Calculated properties

## tetragonal Ba<sub>2</sub>CdH<sub>6</sub> [I4/mmm]
DFT-LDA results
remark: doubtful
hole effective mass m<sub>h</sub>* harmonically averaged over directions: 0.233 m₀

## monoclinic C<sub>10</sub>H<sub>12</sub>N<sub>2</sub> [Cc], at 2 GPa
HSE06+D3(BJ) results
calculated bandgap energy: 3.66 eV

## orthorhombic Ca<sub>2</sub>CdPBi [Cmc2<sub>1</sub>], -0.75% uniaxial strain along [100]
HSE results
cell parameter a: 4.396 Å
b lattice parameter: 17.59 Å
c-axis length: 7.012 Å
density: 5.298 g/cm3
mean nearest-neighbour distance: 2.865 Å
shortest center-to-vertex distance in the Cd coordination polyhedron: 2.680 Å

## zincblende InSb
DFT-LDA results
volume per atom: 33.3 Å³ per atom
experiment: volume = 33.85 Å³/atom (diffraction)

## Ni2In-type MnNiSi, at 1.5 GPa
HSE results
remark: doubtful
volume per atom: 12.3 Å³ per atom

## orthorhombic Bi<sub>2</sub>WO<sub>6</sub> [Aea2], +2% biaxial strain in the (100) plane, other dimensions held
GGA-PBEsol results
remark: doubtful
CBM effective mass: 1.30 m₀

## Cd4Hg2SeSTe4 [#21], ε_biax = +1% in the (001) plane
PET-OMat-S+D3(BJ) (machine-learned potential) results
total energy per atom referenced to zero strain: 0.712 meV per atom
⟨σ<sub>∥</sub>⟩ (tension positive): 0.350 GPa

## orthorhombic Fe<sub>4</sub>Co<sub>2</sub>PtNi<sub>3</sub> [Amm2]
r²SCAN results
cell parameter a: 3.467 Å
b lattice parameter: 3.693 Å
c-axis length: 18.28 Å
density: 10.11 g/cm3
mean nearest-neighbour distance: 2.489 Å
shortest center-to-vertex distance in the Ni coordination polyhedron: 2.460 Å

## Si4H11NO2Te [Pmn21]
TPSS results
remark: doubtful: it includes the strain energy of another functional's geometry
ΔE<sub>f</sub>: -0.06 eV/atom

## tetragonal K<sub>2</sub>CaCl<sub>4</sub> [I4/mmm]
DD-PBE0 results
calculated bandgap energy: 8.09 eV

## hexagonal ZnGa<sub>2</sub>GeO<sub>6</sub> [P-6m2]
r2SCAN+D3(BJ) results
calculated bandgap energy: 0.00 eV

## hexagonal PdPtNi<sub>6</sub> [P-6m2], spins ferromagnetic
PBEsol+SOC results
D(E) averaged from about 0.2 eV below to about 0.2 eV above E<sub>F</sub>: 1.848 states/eV per atom
maximum local spin moment: 0.685 Bohr magnetons
maximum absolute local orbital moment: 0.103 Bohr magnetons

## monoclinic Sr<sub>2</sub>UCu<sub>2</sub>S<sub>5</sub> [C2/m]
HSE results
maximum local spin moment: 1.871 Bohr magnetons

## tetragonal MgLi<sub>2</sub>SiS<sub>4</sub> [I-42m]
HSE results
calculated bandgap energy: 4.27 eV

## rhombohedral ordered Hg<sub>0.25</sub>Cd<sub>0.75</sub>S<sub>0.75</sub>Te<sub>0.25</sub> [R3m]
PET-OMat-S (machine-learned potential) results
volume per atom: 28.6 Å³ per atom

## cubic Mg<sub>2</sub>Sc<sub>6</sub>O [Fm-3m], -2.4% biaxial strain in the (001) plane
r²SCAN results
D(E) averaged from about 0.2 eV below to about 0.2 eV above E<sub>F</sub>: 0.978 states/eV per atom
total energy per atom referenced to zero strain: 8.419 meV per atom
⟨σ<sub>∥</sub>⟩ (tension positive): -2.827 GPa

## rhombohedral ordered Cd<sub>0.5</sub>Zn<sub>0.5</sub>S<sub>0.5</sub>Se<sub>0.5</sub> [R3m], +3.38% shear strain between [1-100] and [0001]
SOGGA results
calculated bandgap energy: 0.66 eV
experiment: Cd0.5Zn0.5S0.5Se0.5 (wurtzite, P63mc): band gap = 2.43 eV (film, 300 K, optical transmission)

## monoclinic Mg<sub>2</sub>AgGaTe<sub>3</sub>Se [Cc]
MS1 results
calculated bandgap energy: 0.65 eV

## orthorhombic ordered Mg<sub>0.5</sub>Cd<sub>0.5</sub>S [Pmc2<sub>1</sub>]
HSE results
volume per atom: 24.0 Å³ per atom

## monoclinic ZrTa<sub>5</sub>B<sub>6</sub> [C2/m], +2% biaxial strain in the (001) plane
r²SCAN results
cell parameter a: 11.09 Å
b lattice parameter: 3.340 Å
c-axis length: 9.244 Å
density: 11.49 g/cm3
mean nearest-neighbour distance: 2.299 Å
shortest center-to-vertex distance in the Ta coordination polyhedron: 2.264 Å

## triclinic NaGaCl<sub>3</sub>Br [P1]
HSE results
calculated bandgap energy: 5.25 eV

## Ag2SiSe3 [P21/c]
HSE results
calculated direct band gap: 1.857 eV

## CH3GeNO [Pnma], at 4 GPa
HSE06+D3 results
calculated direct band gap: 6.599 eV

## monoclinic Sc<sub>3</sub>Te<sub>4</sub> [C2/m]
r²SCAN results
cell parameter a: 15.33 Å
b lattice parameter: 4.143 Å
c-axis length: 7.245 Å
density: 5.264 g/cm3
mean nearest-neighbour distance: 2.919 Å
∠(a, c) of the conventional cell: 117.8 deg